Simulation summary

[PET-OMat-S (machine-learned potential)] B1 ScAs: volume = 20.7 Å³ per atom; vs expt.: volume = 20.39 Å³/atom (diffraction)
[DFT (PBE)] CoAl in Pm-3m, on the lattice of IrAl: average DOS within approximately ±0.2 eV of the Fermi level = 0.613 states/eV per atom, ⟨vF⟩ = 2.735 10⁵ m/s, maximum atom-resolved spin moment = 0.110 μB